Computed values

Calculations on orthorhombic PtCu4 in Immm, no. 71 (under biaxial strain of +0.8% in the (001) plane) with GGA-PBEsol yield a density of states within about 0.2 eV of the Fermi level of 0.363 states/eV per atom, an energy relative to the unstrained cell of 1.277 meV/atom and a mean in-plane stress, positive in tension of 2.063 GPa. With PBEsol+D3(BJ), we obtain for cubic Ge3As4 in P-43m, no. 215 (remark: doubtful) a shear modulus (Hill average) of 22.09 GPa, a Young's modulus (Hill average) of 59.23 GPa, an elastic constant C11 of 84.42 GPa, an elastic constant C12 of 50.55 GPa, an elastic constant C44 of 26.40 GPa and a Poisson's ratio (Hill average) of 0.340. Calculations on AgAuPd2In8 in P422 with PET-OMat-S (machine-learned potential) yield a lowest optical phonon at the zone centre (negative if imaginary) of 27.93 cm⁻¹. With DFT-LDA, we obtain for an atomically thin sheet of Ge2SeTe (isotropic in-plane strain of +1.5%) a hole mass (harmonic mean over directions) of 0.098 m_e, an energy relative to the unstrained cell of 3.889 meV/atom and a mean in-plane stress, positive in tension of 2.176 N/m. With PBEsol+D3(BJ), we obtain for monoclinic Al4S3Se3 in P2/m, no. 10 (-1.5% [100] uniaxial strain) (remark: doubtful) a hole mass (harmonic mean over directions) of 0.626 m_e. Calculations on Ag6GaSb in Pmm2 with GGA-PBEsol yield a volume of 17.6 Å³ per atom. Calculations on cubic ZnMn2Se4 in Fd-3m, no. 227 with GGA-PBEsol yield a net moment of 1.08 μB per atom. Calculations on InAlO3 in P63/mmc with GGA-PBEsol yield a mean electron mass of 0.27 electron masses. Calculations on monoclinic Zn5Se2Te3 in Cm, no. 8 with r²SCAN+D4 (remark: doubtful: it includes the strain energy of another functional's geometry) yield an energy of formation of -0.65 eV per atom. With WC, we obtain for CuPt-ordered InGaSb2 in R3m (+2% biaxial strain in the (11-20) plane, other dimensions held) a computed band gap of 0.00 eV. In the lab, unstrained Ga0.5In0.5Sb (alloy, F-43m) shows a band gap of 0.34 eV. With GGA-PBE, we obtain for hexagonal Ti2Mn3Si in P63/mmc, no. 194 an energy of formation of -0.48 eV per atom. With LDA+SOC, we obtain for HfTa2C3 in Immm a density of states within about 0.2 eV of the Fermi level of 0.275 states/eV per atom. With AM05, we obtain for trigonal YLuO3 in P3m1, no. 156 a hole mass (harmonic mean over directions) of 0.832 m_e, a shear modulus (Hill average) of 46.36 GPa, a Young's modulus (Hill average) of 126.4 GPa, an elastic constant C11 of 265.1 GPa and an elastic constant C12 of 152.7 GPa. With AM05, we obtain for orthorhombic MgCoAu in Amm2, no. 38 (at a pressure of 5 GPa) a computed band gap of 0.00 eV. With GGA-PBEsol, we obtain for tetragonal Zn4SSeTe2 in P-42m, no. 111 (remark: without LO-TO splitting) a top optical phonon of 268 cm⁻¹. With GGA-PBE, we obtain for rock-salt LuS in Fm-3m a density of states within about 0.2 eV of the Fermi level of 0.424 states/eV per atom and a mean Fermi velocity of 9.084 10⁵ m/s. Calculations on cubic PTO in Pm-3m, no. 221 with GGA-PBE yield a volume of 12.5 Å³ per atom. Experiment gives PbTiO3 (P4mm) a volume of 12.62 Å³/atom (298 K, diffraction). Calculations on Ge5SiN8 in R-3m with WC yield a computed band gap of 2.10 eV. With MEAM (force field), we obtain for 4H-silicon a shear modulus (Hill average) of 86.89 GPa, a Young's modulus (Hill average) of 202.6 GPa, an elastic constant C11 of 193.9 GPa, an elastic constant C12 of 66.90 GPa, an elastic constant C13 of -38.46 GPa and an elastic constant C33 of 595.8 GPa. Experimentally, Si (Fd-3m) has a shear modulus of 66.7 GPa (298 K, Voigt-Reuss-Hill average) and a Young's modulus of 160 GPa (300 K, nominal value). Calculations on trigonal PtOTe in P3m1, no. 156 with GGA-PBEsol yield an energy of formation of -0.29 eV per atom. With r2SCAN meta-GGA, we obtain for monoclinic In3Al2As5 in Cm, no. 8 (under biaxial strain of +0.75% in the (001) plane) an energy relative to the unstrained cell of 0.972 meV/atom and a mean in-plane stress, positive in tension of 0.814 GPa. With GGA-PBEsol, we obtain for hexagonal Y3CF5 in P-62m, no. 189 (remark: doubtful) a hole mass (harmonic mean over directions) of 0.569 m_e. Calculations on rhombohedral antimony (under biaxial strain of -1.5% in the (10-10) plane) with GGA-PBE (remark: doubtful: the k-mesh, or the interpolation on it, may be too coarse) yield a density of states within about 0.2 eV of the Fermi level of 0.087 states/eV per atom. With PBE+D3, we obtain for anatase-type stannic oxide (+1% [001] uniaxial strain) a volume of 13.9 Å³ per atom. When unstrained SnO2 (P42/mnm) is measured, the volume is 11.91 Å³/atom (diffraction). With HSEsol, we obtain for Na3PS2Se2 in Fmm2 a computed band gap of 2.44 eV. Calculations on orthorhombic Fe3Co2Ni7 in Amm2, no. 38 (+1% [001] uniaxial strain) with GGA-PBEsol yield a lattice constant a of 3.440 Å, a lattice constant b of 14.83 Å, a lattice constant c of 4.996 Å, a density of 9.074 g/cm³, a mean distance to the nearest neighbour of 2.445 Å and a shortest distance from Fe to its first shell of neighbours of 2.437 Å. With GGA-PBE, we obtain for tetragonal In2WO6 in P42/mnm, no. 136 (under biaxial strain of +1% in the (001) plane) a lowest optical phonon at the zone centre (negative if imaginary) of 56.55 cm⁻¹. With PET-OMat-S (machine-learned potential), we obtain for rhombohedral AlBNSb in R3m, no. 160 a shear modulus (Hill average) of 61.09 GPa, a Young's modulus (Hill average) of 153.5 GPa, an elastic constant C11 of 217.0 GPa, an elastic constant C12 of 55.78 GPa, an elastic constant C13 of 39.38 GPa and an elastic constant C33 of 243.5 GPa. Calculations on orthorhombic NbWSi4 in Amm2, no. 38 with PBE+rVV10L yield a density of states within about 0.2 eV of the Fermi level of 0.562 states/eV per atom. With PBE+D3(BJ), we obtain for AgH4AsO4 in P2/m a lattice constant a of 4.488 Å, a lattice constant b of 3.403 Å, a lattice constant c of 6.525 Å, a density of 4.180 g/cm³, a mean distance to the nearest neighbour of 1.242 Å and a β of the conventional cell of 90.17 °. With PET-MAD-S 1.6 (machine-learned potential), we obtain for tetragonal Ga2NP in P-4m2, no. 115 (-2.4% [100] uniaxial strain) (remark: without LO-TO splitting) a top optical phonon of 525 cm⁻¹. With AM05, we obtain for VAlO3 in R32 (+0.5% biaxial strain in the (0001) plane) (remark: doubtful: the average over energy may be far from the value at the Fermi level itself, and can even change the other way) a density of states within about 0.2 eV of the Fermi level of 0.487 states/eV per atom.